Crystal	Symmetry	Case	Method	Remark	Result	observed
cubic La2O4Sr	Fd-3m	-	r2SCAN	-	bulk elastic modulus 95 GPa	-
LiCa3AlAs2S2	P21/c	-	HSE06	-	calculated direct band gap 2.07 eV	-
Ra3Hf8N12	P-3m1	-	r2SCAN	-	total magnetic moment per atom 0.00 μB per atom	-
CdTi2O5	Cmcm	-	r2SCAN	-	Wulff-averaged surface energy 0.83 J m⁻²; percentage area of the main crystallographic form in the equilibrium habit 30 %; Wulff shape flatness 1.18; elongation of the equilibrium crystal habit 1.04; ECS sphericity 0.92; energy of formation for a particle 5 nanometres in size -2.705 eV per atom	-
hexagonal Al3NiSi2Tm3	P-62m	-	r2SCAN	-	G 78 GPa; tensile modulus 187 GPa	-
monoclinic HHf20KTe8	Pm	-	r2SCAN+rVV10	-	formation energy from the elements -0.49 eV per atom	-
rhombohedral Gd2O3 (gadolinium sesquioxide)	R-3m	-	a learned potential, on slabs that it relaxed and DFT didn't	-	Wulff-averaged surface energy from slabs optimized by a machine learning interatomic potential without DFT relaxation 0.89 J m⁻²; surface area share of the dominant form in the equilibrium morphology (slabs relaxed by ML potential, not DFT) 55 %; equilibrium morphology flatness from MLFF-optimised slabs without DFT re-optimisation 2.35; elongation of the Wulff construction from slabs optimized with a machine learning interatomic potential but not with DFT 1; sphericity Ψ of the Wulff construction from slabs optimized with a machine-learned interatomic potential and not with DFT 0.79	-
Ti3Au4N2	P-3m1	-	r2SCAN	-	G 57 GPa; tensile modulus 153 GPa	-
monoclinic Cu2GeHgSe2Te2	C2	H interstitial defect	a hydrogen-like model (on r2SCAN+rVV10's band mass)	a hydrogen-like estimate	depth of the deepest CTL from the closest band edge 0.00 eV; donor depth below Ec 0.00 eV	-
LiCuO2	C2/m	-	r2SCAN	-	formation energy from the elements -1.25 eV per atom	-
monoclinic As6Ge4HgIn4Si5	Cc	-	r2SCAN	-	r2SCAN-calculated ε_inf 15.11	-
beta-SrCN2	R-3m	-	HSEsol	-	calculated band-gap energy 4.31 eV	-
monoclinic RhSeSi	P21/c	H interstitial defect	r2SCAN, against HSE06's band edges	-	donor depth below Ec 0.19 eV; EA − EV 0.92 eV; depth of the deepest CTL from the closest band edge 0.19 eV; defect formation energy of interstitial hydrogen in the +1 charge state for EF at the top of the valence band 0.89 eV	-
monoclinic Cr7GeHfN32Zn23	Cm	-	r2SCAN	-	formation energy from the elements -0.30 eV per atom	-
La3TaN4	C2/m	-	PBEsol	-	bulk elastic modulus 154 GPa	-
tetragonal InRbTe2	I4/mcm	-	r2SCAN	-	total magnetic moment per atom 0.00 μB per atom	-
monoclinic Hf4KNORbSb4	P2/m	-	r2SCAN	-	volume per atom 24.3 Å^3/atom	-
Zr2TcFe	Fm-3m	-	r2SCAN	-	largest local moment 1.05 Bohr magnetons; saturation magnetic polarisation Js 0.00 T; modulus of the electron spin polarization P(EF) 0.00 %; E(lowest non-FM order) − E(FM) -28.6 meV per magnetic atom	-
tetragonal Cu2MgSc2(210) surface	P4/mbm	-	r2SCAN	-	surface energy per unit area 1.43 J m⁻²	-
tetragonal Al2Ru3Ti6Zn(105) surface	I4/mmm	-	r2SCAN	-	work function Φ 3.75 eV	-
tetragonal LaPt2Si(118) surface	I41/amd	-	r2SCAN	-	surface energy per unit area 1.19 J m⁻²	-
orthorhombic BaCuS3Tm	Cmcm	-	r2SCAN	-	mass density 5.71 g/cm3; energy relative to competing phases -72 meV atom⁻¹	-
monoclinic ordered Ga0.25Al0.75N	Cm	-	r2SCAN	-	volume per atom 10.7 Å^3/atom	-
trigonal F6Na2Rh	P-31m	-	r2SCAN	-	total magnetic moment per atom 0.00 μB per atom	-
triclinic SrSiO3 (strontium metasilicate)	P-1	-	r2SCAN	-	G 39 GPa; tensile modulus 102 GPa	-
tetragonal Ir2TeZn	P4/nmm	-	r2SCAN	-	formation energy from the elements -0.12 eV per atom	-
Cd2Si3Se8	P-4	(201) surface	r2SCAN	perhaps lowered by a distortion	surface energy per unit area 0.42 J m⁻²	-
tetragonal ordered Ti2Se0.5S0.5	P4mm	-	r2SCAN+rVV10	-	total magnetic moment per atom 0.00 μB per atom	-
Li3N	Pm-3n	-	HSE06	-	volume per atom 7.8 Å^3/atom	Li3N (P6/mmm): volume = 11.36 Å³/atom (diffraction)
monoclinic nickel tungsten oxide	-	-	r2SCAN+U+rVV10	-	G 78 GPa; tensile modulus 204 GPa	-
cubic AuInTi	F-43m	-	HSE06	-	calculated band-gap energy 0.71 eV	-
CsTa9GaTe4	P4/mmm	-	r2SCAN	-	formation energy from the elements -0.24 eV per atom	-